Calculated properties

ZrHf2S2Se4 in No. 12
functional: rVV10
remark: doubtful
electron effective mass: 0.51 m₀

ordered Ba0.5Sr0.5In2O4 in No. 6
functional: MACE-MPA-0 (machine-learned potential)
volume per atom: 15.8 Å^3/atom

ZrPtS3Se in Cm
functional: optB88-vdW
remark: doubtful: the gap is so narrow that the bands may be inverted
reciprocal of the direction-averaged inverse hole effective mass: 0.517 m₀

Lu3HfPd4 in No. 8, -0.8% uniaxial strain along [001]
functional: r2SCAN meta-GGA
remark: without LO-TO splitting
highest optical phonon frequency at Γ: 163 cm^-1

Bi2Te3 in No. 167
functional: r2SCAN meta-GGA
volume per atom: 38.4 Å^3/atom
observed: Bi2Te3 (R-3m): volume = 33.87 Å³/atom (diffraction)

P2Te3 in No. 12
functional: r²SCAN+D3(BJ)
average nearest-neighbor distance around P (CN = 3): 2.629 Å

monoclinic SiAs
functional: rVV10
lowest Γ-point phonon frequency excluding acoustic modes (imaginary reported as negative): 66.42 cm^-1

hexagonal Sb2Te, +1.5% biaxial strain in the (10-10) plane
functional: r²SCAN+D3(BJ)
remark: without LO-TO splitting
highest optical phonon frequency at Γ: 176 cm^-1
observed: Sb2Te (P-3m1): highest zone-centre phonon = 162 cm⁻¹ (film, Raman at room temperature)

LiCdPO4 in No. 82
functional: GW (G₀W₀@r²SCAN)
calculated Eg^dir: 6.792 eV

LiCoNiGe in No. 216
functional: r2SCAN meta-GGA
density of electronic states g(E) within roughly 0.4 eV on either side of the Fermi level: 0.511 states/eV per atom
maximum phonon frequency at Γ (simulation cell): 486.0 cm^-1
mixing energy relative to LiCo2Ge and LiNi2Ge in the Fm-3m structure: -1.250 meV/atom

ordered In0.5Al0.5Sb in No. 160, on the lattice of InGaSb2
functional: SevenNet-l3i5 (machine-learned potential)
remark: without LO-TO splitting
highest optical phonon frequency at Γ: 262 cm^-1

ZnCd2S2Se in No. 44
functional: DFT (PBEsol)
remark: without LO-TO splitting
highest optical phonon frequency at Γ: 294 cm^-1